Simulation summary

According to PET-OMat-S (machine-learned potential), Mg₂PtPd₃ (Cmmm) ((001)-plane biaxial strain: +1.5%) has an average volume per atom of 16.0 Å^3/atom. According to vdW-DF-cx, CrAg2 (Cmcm) (remark: not the ground state; doubtful: it includes the strain energy of another functional's geometry) has a ΔE_f of 0.46 eV per atom. According to PBEsol, Co3P4 (Immm) (remark: doubtful: the cells may differ in a second way, such as a distortion that only some of them made, so their differences needn't come from the stated change) has an average volume per atom of 12.5 Å^3/atom. According to optB88-vdW, MoW2Se3Te3 (P3m1) (at 2 GPa) has a density of states within about 0.2 eV of the Fermi energy of 0.374 states/eV per atom. At the r²SCAN level, a sheet of SnS (on the lattice of SnSe) (remark: doubtful: it relaxed to a cell whose proportions differ from the given one's by over 8%) shows an effective mass of electrons of 0.26 m_0. At the PBEsol level, Cu₅Al₂ (I4/mmm) (at 2.5 gigapascals) shows an average volume per atom of 12.0 Å^3/atom. At the B3LYP level, MgHCl (P6₃/mmc) shows a computed minimum direct energy gap of 4.718 eV. At the LDA level, Zr₂Co₃NiSi₄ (P4̄m2) shows a Debye temperature Θ_D from the average sound velocity of 571.2 K. At the HSE06 level, alpha-NbO₂ (I4₁/a) ([001]–[110] shear strain: +3.6%) shows a lowest zone-centre optic mode frequency (negative when imaginary) of 75.74 1/cm. According to SevenNet-0+D3(BJ) (machine-learned potential), C₂₆H₂₆S₂ (P1̄) (at 4 gigapascals) has an average volume per atom of 7.4 Å^3/atom. Experimentally, C26H26S2 (P-1) at ambient pressure has a volume of 9.44 Å³/atom (120 K, diffraction). At the r²SCAN level, SrLa2Cu3Ag3 (P-62m) shows an a-axis lattice constant of 7.850 Å, a lattice parameter c of 3.928 Å, a density of 6.968 g/cc and a mean nearest-neighbour distance of 2.811 Å. According to PBEsol, Cr₂TiNbN₄ (P2/m) (all spins aligned parallel) has an average volume per atom of 9.1 Å^3/atom. According to PBEsol, Sn₇Ge₇Si₂ (P3m1) (-3% (101̄0) biaxial strain, out-of-plane dimension fixed) has a computed electronic band gap of 0.00 eV. According to r2SCAN+rVV10, Sr₂Li₂STeF₂ (P4mm) has a ΔE_f of -2.70 eV per atom. According to TM, TaNiGa (P6̄2m) has a computed electronic band gap of 0.00 eV. According to LDA, Li₂PtF₆ (Fm3̄m) has an effective mass of electrons of 1.15 m_0. At the PBEsol level, U4B3C5 (Pmm2) shows an average volume per atom of 11.3 Å^3/atom. At the PET-OMat-S (machine-learned potential) level, Ba2UCrO6 (Fm-3m) shows a Hill-averaged shear modulus G_H of 74.36 GPa, a Young's modulus (Voigt–Reuss–Hill average) of 187.4 GPa, an elastic tensor component C11 of 239.6 GPa, an elastic tensor component C12 of 75.80 GPa, an elastic tensor component C44 of 69.71 GPa and a polycrystalline Poisson's ratio ν (Hill average) of 0.260. According to GFN1-xTB (tight binding), AgCu₂Cl₄ (P4̄2m) (at 4 gigapascals) (remark: doubtful: the average over energy may be far from the value at the Fermi level itself, and can even change the other way) has a density of states within about 0.2 eV of the Fermi energy of 1.748 states/eV per atom. According to revTPSS, BeAs₂ (C2/c) (at 12 gigapascals) has a harmonic mean of the directional hole effective masses of 0.165 m_0. According to HSE06, K₄Na₂SbBi (P6̄m2) has an average volume per atom of 38.8 Å^3/atom. At the WC level, Lu6In2O (Fm-3m) shows a density of states within about 0.2 eV of the Fermi energy of 0.880 states/eV per atom. According to optB86b-vdW, Ru7RhNi2 (P3m1) (remark: doubtful: it includes the strain energy of another functional's geometry) has a ΔE_f of 0.06 eV per atom. At the r²SCAN level, Sr4Sn3O10 (I4/mmm) (+0.8% biaxial strain in the (100) plane) shows a lattice parameter c of 29.07 Å, a density of 5.957 g/cc, a mean nearest-neighbour distance of 2.184 Å, a minimum distance from O to its nearest neighbors of 2.026 Å, a first-shell O bond distance (max.) of 2.063 Å and an out-of-plane strain normal to (100) of -0.426 %. According to r²SCAN, anti-B-sesquioxide-type Mg3N2 (C2/m) (remark: doubtful) has a harmonic mean of the directional hole effective masses of 0.597 m_0. At the PBEsol level, Ag₂CuS₂ (P2₁/c) (at 16 gigapascals) shows an a-axis lattice constant of 3.194 Å, a b-axis lattice constant of 7.709 Å, a lattice parameter c of 5.808 Å, a density of 7.975 g/cc, a mean nearest-neighbour distance of 2.385 Å and a minimum distance from Cu to its nearest neighbors of 2.252 Å. According to r2SCAN+D3(BJ), C₄H₁₀Se (P2₁) (at 4 gigapascals) has a harmonic mean of the directional hole effective masses of 2.957 m_0. At the r²SCAN level, Sc3Ni4Zn2 (C2/m) shows a Debye temperature Θ_D from the average sound velocity of 351.7 K. At the MACE-MPA-0 (machine-learned potential) level, Ti5N4 (I4/m) shows an average volume per atom of 10.7 Å^3/atom. According to r2SCAN-L, Ga₅Al₃N₅As₃ (Pm) has a density of states within about 0.4 eV of the Fermi energy of 0.199 states/eV per atom. At the PET-MAD-S 1.6+D3(BJ) (machine-learned potential) level, RaSnCl₆ (R3̄) shows a Hill-averaged shear modulus G_H of 12.29 GPa, a Young's modulus (Voigt–Reuss–Hill average) of 31.49 GPa, an elastic tensor component C11 of 33.41 GPa, an elastic tensor component C12 of 11.45 GPa, an elastic tensor component C13 of 18.60 GPa and an elastic tensor component C33 of 68.41 GPa. According to optB88-vdW, Au₉InSn₂ (P6̄m2) ((0001)-plane biaxial strain: +3%) has a density of states within about 0.4 eV of the Fermi energy of 0.359 states/eV per atom.